First-principles data

Q: What does PBEsol give for orthorhombic Ru4Si3Ge3 (space group C222, No. 21)?
A: The energy relative to the composition-weighted average of Ru2Ge3 and Ru2Si3 in their P-4c2 forms is 19.48 meV atom⁻¹.

In the lab, bulk AgBiOSe (P4/nmm) shows a band gap of 0.95 eV (powder, diffuse reflectance).
Task: estimate the HSE06 result for the (101) surface of AgBiOSe (space group P4/nmm) (3.7 Å film).
Answer: theoretical band-gap energy 1.8 eV

Task: estimate the HSE06 result for Cu substituting for B in Mg3BN3 (space group P63/mmc) (1 in 6).
Answer: theoretical largest gap near E_F 1.915 eV, theoretical HOMO-LUMO gap 0.619 eV, total spin moment per cell 2 Bohr magnetons and maximum local spin moment 0.538 Bohr magnetons

Q: What does HSE06 give for tetragonal Zr4NbZn3 (space group P4/mmm, No. 123)?
A: The second-order elastic constant C33 is 130.1 GPa, the second-order elastic constant C44 is 66.53 GPa and the VRH Poisson's ratio is 0.357.

Q: What does r²SCAN give for the As_Ge defect in orthorhombic PdGeS (space group Pca21, No. 29) (1 in 8)?
A: The theoretical HOMO-LUMO gap is 0.000 eV.

Task: estimate the vdW-DF3-opt2 result for trigonal Sc3Ru2In3 (space group P31m, No. 157).
Answer: average DOS within approximately ±0.4 eV of the Fermi level 0.730 states/eV per atom

Q: What does PET-OMAD-S (machine-learned potential) give for the S_P defect in tetragonal Ga4PAs3 (space group P-4m2, No. 115) (1 in 4)?
A: The energy of substitution is -0.3 eV.

Task: estimate the PBEsol result for the monoclinic NaBi2NbO6 (010) surface (space group P21/c, No. 14) (9.1 Å film).
Answer: CBM depth below vacuum 3.3 eV